DFT results

## Ag2Se (space group Cmcm)
B1WC results
volume: 22 Å³ per atom
measured: Ag2Se (P212121): volume 19.86 Å³/atom (290 K, diffraction)

## A15 V<sub>3</sub>Sn
DFT (LDA) results
volume: 14 Å³ per atom
measured: volume 15.39 Å³/atom (diffraction)

## VTiSi<sub>4</sub> (space group F222), -1.5% biaxial strain in the (001) plane
DFT (r2SCAN) results
volume: 13 Å³ per atom

## NbWMoS<sub>6</sub> (space group Cm)
GFN1-xTB (tight binding) results
remark: doubtful: it relaxed to a cell whose proportions differ from the given one's by over 8%
volume: 17 Å³ per atom

## CrCl<sub>3</sub> (chromic chloride) (space group Pm-3m)
LAK results
remark: not the ground state
volume: 27 Å³ per atom
measured: CrCl3 (P3212): volume 22.60 Å³/atom (diffraction)

## Nb<sub>4</sub>Ru<sub>5</sub>Pt (space group C2/m)
PET-MAD-S 1.6 (machine-learned potential) results
volume: 16 Å³ per atom

## Cs<sub>3</sub>K<sub>3</sub>Bi<sub>2</sub> (space group P3m1)
DFT (PBEsol) results
volume: 49 Å³ per atom

## anti-CdCl2-type yttrium hypocarbide, +1.5% biaxial strain in the (10-10) plane
BEEF-vdW results
volume: 23 Å³ per atom
measured: unstrained Y2C (R-3m): volume 22.71 Å³/atom (diffraction)

## Ge<sub>4</sub>SSe<sub>2</sub>Te (space group P2/m), at 4.5 GPa
SevenNet-l3i5 (machine-learned potential) results
volume: 22 Å³ per atom

## Sc<sub>6</sub>AsP<sub>2</sub>Sb<sub>3</sub> (space group C2/m), -1% biaxial strain in the (010) plane
DFT (PBEsol) results
volume: 21 Å³ per atom

## TaPd<sub>7</sub> (space group I4/mmm), -1.5% biaxial strain in the (110) plane
EAM (force field) results
volume: 15 Å³ per atom

## rock-salt LaSb (space group Fm-3m)
hybrid DFT (HSE06) results
volume: 35 Å³ per atom
measured: volume 34.35 Å³/atom (diffraction)

## V<sub>2</sub>Al (space group I4/mmm)
hybrid DFT (HSE06) results
volume: 14 Å³ per atom

## YAgO<sub>3</sub> (space group R-3c)
MS-B86bl results
volume: 13 Å³ per atom

## O10SSeSn2 (space group C2, monoclinic), at 1.5 GPa
SevenNet-0+D3(BJ) (machine-learned potential) results
volume: 14 Å³ per atom

## Nb<sub>2</sub>Co<sub>3</sub>Al<sub>3</sub> (space group P4mm), +0.75% uniaxial strain along [110]
DFT (r2SCAN) results
volume: 14 Å³ per atom